First-principles data

Mg2GeO4(010) surface [Pbam], 4.5 Å film
functional: HSE06+BSE
binding energy of the lowest direct exciton: 1.673 eV
energy of the lowest bright exciton: 2.869 eV

CsKNH5 [Cm]
functional: HSE06+BSE
binding energy of the lowest direct exciton: 1.185 eV
energy of the lowest bright exciton: 3.439 eV
refractive index at 589 nm with excitons: 1.949

CBiO3 [R-3m], atomically thin sheet, 1 layer
functional: HSE06+BSE
binding energy of the lowest direct exciton: 1.143 eV
energy of the lowest bright exciton: 2.238 eV

TlSeO2F [P2_1/m]
functional: HSE06+BSE
binding energy of the lowest direct exciton: 1.501 eV
energy of the lowest bright exciton: 3.069 eV
refractive index at 589 nm with excitons: 1.996

BN [P-6m2]
functional: HSE06+BSE
binding energy of the lowest direct exciton: 0.842 eV
energy of the lowest bright exciton: 5.030 eV
refractive index at 589 nm with excitons: 2.139
observed: BN (F-43m): refractive index 2.1 (300 K, infrared); BN (hBN, P63/mmc): exciton binding energy 149 meV (single crystal, optical absorption and cathodoluminescence)

MoTe2 [P6_3mc], atomically thin sheet, 1 layer
functional: HSE06+BSE
binding energy of the lowest direct exciton: 0.402 eV
energy of the lowest bright exciton: 1.118 eV

Sc2Se3 [P-3m1], atomically thin sheet, 1 layer
functional: HSE06+BSE
binding energy of the lowest direct exciton: 0.517 eV
energy of the lowest bright exciton: 2.320 eV

cubic Ca2Sn(111) surface [Fm-3m], 8.6 Å film
functional: HSE06+BSE
binding energy of the lowest direct exciton: 0.449 eV
energy of the lowest bright exciton: 0.989 eV

GeS [P63mc], sheet, 2 layers
functional: HSE06+BSE
binding energy of the lowest direct exciton: 0.519 eV
energy of the lowest bright exciton: 1.971 eV

rock-salt SrS(110) surface, 8.4 Å film
functional: HSE06+BSE
binding energy of the lowest direct exciton: 0.916 eV
energy of the lowest bright exciton: 2.199 eV

SrSnS2(010) surface [P2_1/m], 4.1 Å film
functional: HSE06+BSE
binding energy of the lowest direct exciton: 1.118 eV
energy of the lowest bright exciton: 1.989 eV

AlVO4 [Cmcm]
functional: G0W0+BSE
binding energy of the lowest direct exciton: 1.284 eV
energy of the lowest bright exciton: 4.492 eV
refractive index at 589 nm with excitons: 1.999

Na2TlPO4 [I-42m]
functional: HSE06+BSE
binding energy of the lowest direct exciton: 0.717 eV
energy of the lowest bright exciton: 4.056 eV
refractive index at 589 nm with excitons: 2.023

SiP [R-3m], atomically thin sheet, 2 layers
functional: HSE06+BSE
binding energy of the lowest direct exciton: 0.351 eV
energy of the lowest bright exciton: 2.445 eV

Al2Se3 [P3m1], sheet, 1 layer
functional: HSE06+BSE
binding energy of the lowest direct exciton: 0.684 eV
energy of the lowest bright exciton: 2.124 eV

AgAlS2O8 [C2/m]
functional: HSE06+BSE
binding energy of the lowest direct exciton: 2.717 eV
refractive index at 589 nm with excitons: 1.623

ordered Cs0.5K0.5O4Br [R-3m]
functional: HSE06+BSE
binding energy of the lowest direct exciton: 3.433 eV
energy of the lowest bright exciton: 4.434 eV

CaAg2S2(11-20) surface [P-3m1], 4.1 Å film
functional: HSE06+BSE
binding energy of the lowest direct exciton: 0.967 eV
energy of the lowest bright exciton: 1.205 eV

lithium niobate-type MgTiO3
functional: HSE06+BSE
binding energy of the lowest direct exciton: 0.913 eV
energy of the lowest bright exciton: 4.510 eV
onset of strong absorption (10 per μm): 4.423 eV
reflectance at 589 nm: 15.46 %
refractive index at 589 nm: 2.296
observed: MgTiO3 (geikielite (hexagonal), R-3): refractive index 2.19 (mean index)

Rb2CaH4 [I4/mmm]
functional: G0W0+BSE
binding energy of the lowest direct exciton: 0.929 eV
energy of the lowest bright exciton: 5.372 eV
refractive index at 589 nm with excitons: 1.730

MgAl2HfO6 [R3]
functional: HSE06+BSE
binding energy of the lowest direct exciton: 0.830 eV
energy of the lowest bright exciton: 6.250 eV
refractive index at 589 nm with excitons: 1.946

Hf3GeO8 [P2]
functional: HSE06+BSE
binding energy of the lowest direct exciton: 0.689 eV
reflectance at 589 nm: 12.76 %
refractive index at 589 nm: 2.111

hexagonal perovskite Ba5Nb4O15
functional: HSE06+BSE
binding energy of the lowest direct exciton: 0.594 eV
energy of the lowest bright exciton: 3.688 eV
refractive index at 589 nm with excitons: 2.294

VPO5 [P4/nmm]
functional: HSE06+BSE
binding energy of the lowest direct exciton: 0.992 eV

Na2AlF5 [C2/m]
functional: HSE06+BSE
binding energy of the lowest direct exciton: 1.935 eV
energy of the lowest bright exciton: 7.211 eV
refractive index at 589 nm with excitons: 1.377

ZrPt2Se5Te [Cm], atomically thin sheet, 1 layer
functional: HSE06+BSE
binding energy of the lowest direct exciton: 0.469 eV
energy of the lowest bright exciton: 0.940 eV

Ge2O3 [R-3]
functional: HSE06+BSE
binding energy of the lowest direct exciton: 0.593 eV
energy of the lowest bright exciton: 3.925 eV
onset of strong absorption (10 per μm): 3.738 eV
reflectance at 589 nm: 14.43 %
refractive index at 589 nm: 2.225